Computed values

Formula & Symmetry & System & Method & Result & experimental value \\
\hline
Zr3TiO8 & I-42m & - & GW (G₀W₀@r²SCAN) & calculated E$_{g}$^dir 5.431 eV & - \\
C$_{14}$H$_{14}$N$_{4}$O$_{6}$ & P-1 & +2.4% uniaxial strain along [010] & DFT (LDA) & calculated E$_{g}$^dir 1.884 eV & - \\
moganite (silica) & C2/c & - & DFT (r2SCAN) & calculated E$_{g}$^dir 6.761 eV & SiO2 (P42/mnm): optical gap = 8.75 eV (single crystal, 290 K, optical absorption threshold) \\
barium ruthenate & P2$_{1}$/m & - & hybrid DFT (HSE06) & calculated E$_{g}$^dir 1.454 eV; shear modulus (VRH average) 61.69 GPa; E$_{VRH}$ 160.0 GPa; Poisson's ratio (Hill) 0.297; speed of sound (longitudinal, polycrystalline) 5.555 km s⁻¹; transverse wave speed c$_{T}$ in a polycrystalline solid 2.985 km s⁻¹ & - \\
C$_{3}$H$_{6}$MoN$_{2}$O$_{6}$ & P2$_{1}$/m & - & hybrid DFT (HSE06) & calculated E$_{g}$^dir 4.133 eV; hole conductivity effective mass (directional harmonic mean) 4.513 m₀ & - \\
H$_{6}$RhY & R-3m & -3% uniaxial strain along [0001] & DFT (PBEsol) & calculated E$_{g}$^dir 1.908 eV & - \\
C$_{5}$RuSe$_{5}$ & C2/c & at 2 GPa & M08-SO & calculated E$_{g}$^dir 3.823 eV & - \\
delafossite CuInO2 & R-3m & +3.38% shear strain between [0001] and [11-20] & B3PW91 & calculated E$_{g}$^dir 2.904 eV & - \\
Ba$_{2}$OS & Pmma & - & DFT (r2SCAN) & calculated E$_{g}$^dir 1.732 eV & - \\
barium titanate & P2$_{1}$/m & - & DFT (LDA) & calculated E$_{g}$^dir 3.753 eV & BaTiO3 (tetragonal, P4mm): smallest direct gap = 3.13 eV (single crystal, 298 K, from k^2 extrapolation, optical absorption edge) \\
Cl$_{10}$H$_{6}$Pb$_{4}$Si$_{4}$ & P-1 & - & HSE06+D3(BJ) & calculated E$_{g}$^dir 2.991 eV & - \\
21H-SiC & P3m1 & +1.5% biaxial strain in the (0001) plane & r²SCAN+D3(BJ) & calculated E$_{g}$^dir 3.113 eV & unstrained SiC (cubic, F-43m): smallest direct gap = 6.0 eV (300 K) \\